| formula | space group | system | functional | result | observed |
|---|---|---|---|---|---|
| LaZn<sub>3</sub>In | I4mm | - | r²SCAN+rVV10 | shear elastic modulus 36 GPa; modulus of elasticity 94 GPa | - |
| ordered Hf<sub>0.25</sub>Ti<sub>0.75</sub> | P6/mmm | - | r²SCAN+rVV10 | shear elastic modulus 65 GPa; modulus of elasticity 161 GPa | - |
| BaSiP<sub>2</sub> | C2/c | - | r²SCAN+rVV10 | incompressibility 60 GPa | - |
| Pd<sub>13</sub>Ge<sub>2</sub> | P-1 | - | r2SCAN | elongation of the equilibrium crystal habit 1.02; ECS flatness 1.01; percentage of total facet area from the dominant form in the equilibrium morphology 15 %; surface energy weighted by Wulff facet area fractions 1.45 J/m²; formation energy ΔE<sub>f</sub> for a 5 nm crystallite -0.044 eV atom⁻¹; ECS sphericity 0.94 | - |
| wurtzite GaAs | - | - | r2SCAN | shear elastic modulus 47 GPa; modulus of elasticity 116 GPa | GaAs (F-43m): shear modulus 46.6 GPa; GaAs (zincblende, F-43m): Young's modulus 120 GPa |
| NbMn<sub>2</sub> Laves phase | - | non-spin-polarized | r2SCAN | shear elastic modulus 64.1 GPa; modulus of elasticity 178 GPa | - |
| SrIrGe3 | I4mm | - | r2SCAN | density 8.16 g/cm3; ΔE vs. competing phases -44 meV atom⁻¹; E<sub>coh</sub> 4.69 eV atom⁻¹; DOS at E<sub>F</sub> 0.32 per eV per atom | - |
| BaCdGeTe<sub>4</sub> | Ama2 | - | r²SCAN+rVV10 | density 5.41 g/cm3; ΔE vs. competing phases 19 meV atom⁻¹; E<sub>coh</sub> 3.31 eV atom⁻¹ | - |
| Ca<sub>3</sub>Al<sub>3</sub>SbSi<sub>2</sub>O<sub>14</sub> | P321 | silver interstitial (Ag<sub>i</sub>) | the study of a defect (r²SCAN, against HSE06's band edges) | formation energy of the defect with the Fermi level at mid-gap, under growth conditions that favour it 3.14 eV; formation energy of the interstitial with the Fermi level at midgap, referenced to the pure element 3.14 eV | - |
| SrCu<sub>2</sub>GeS<sub>4</sub> | P3<sub>1</sub>21 | - | a calculation of effective masses (r²SCAN on HSE06's structure, without spin-orbit coupling) | energy of the lowest opposite-spin conduction state above the conduction band minimum 0.00 eV; vertical energy gap from the conduction band edge to the next band up 0.58 eV; smallest separation ΔE<sub>min</sub> to the next band for near-edge hole states 0.00 eV; smallest principal effective mass of holes 0.81 mₑ; m<sub>h</sub>* along the heaviest direction 7.76 mₑ; depth of the highest opposite-spin valence state below the valence band maximum 0.00 eV | - |
| NaSCN | Pnma | - | HSE06 | volume 20 Å³ per atom | volume 19.36 Å³/atom (diffraction) |
| Y<sub>12</sub>Ni<sub>6</sub>Cd | Im-3 | - | r2SCAN | shear elastic modulus 26 GPa; modulus of elasticity 68 GPa | - |